First-principles data

* CsPbBr$_3$ in Cmcm, -1% [100] uniaxial strain: N12 V/N 39.3 Å^3/atom; vs experiment: unstrained CsPbBr3 (Pnma): volume = 39.66 Å³/atom (293 K, diffraction)
* Pu$_2$InGe in P4/mmm: DFT (PBEsol) (remark: not the ground state) V/N 22.4 Å^3/atom